Sb (space group Im-3m), at 1 GPa
functional: HSE06
V/N: 25.7 Å³ per atom
lab value: Sb (R-3m) at ambient pressure: volume 30.14 Å³/atom (diffraction)

CrRu2Ir6 (space group C2/m)
functional: MACE-MPA-0 (machine-learned potential)
V/N: 14.1 Å³ per atom

Ti6RhCu intermetallic (space group I4/mmm, no. 139)
functional: PBEsol
V/N: 15.3 Å³ per atom

In5N3PAs (space group R3m, no. 160)
functional: PET-MAD-S 1.6 (machine-learned potential)
V/N: 19.6 Å³ per atom

cadmium tin sulfide (CdSnS) (space group P3m1, no. 156), (0001) in-plane biaxial strain of +1.2%
functional: PBEsol
V/N: 23.2 Å³ per atom

hafnium trisulfide (space group P2_1/m, no. 11), -1.5% strain applied along the [100] axis
functional: rev-vdW-DF2
V/N: 20.0 Å³ per atom

Hg5Se4Te (space group Immm, no. 71)
functional: vdW-DF2
V/N: 27.6 Å³ per atom

Ga2TeSe (space group P6_3mc, no. 186)
functional: HSE06+D3
V/N: 28.0 Å³ per atom

HfPdNiAl intermetallic (space group P-6m2, no. 187)
functional: SevenNet-0 (machine-learned potential)
V/N: 15.9 Å³ per atom

rhenium silicide (Re3Si) (space group Pm-3n, no. 223)
functional: r2SCAN
V/N: 14.2 Å³ per atom

scandium iron carbide (ScFeC2) (space group Amm2, no. 38), (001) in-plane biaxial strain of -0.8%
functional: PBEsol
V/N: 10.2 Å³ per atom

In3Ga2P2Sb3 (space group C2)
functional: PBEsol
V/N: 28.2 Å³ per atom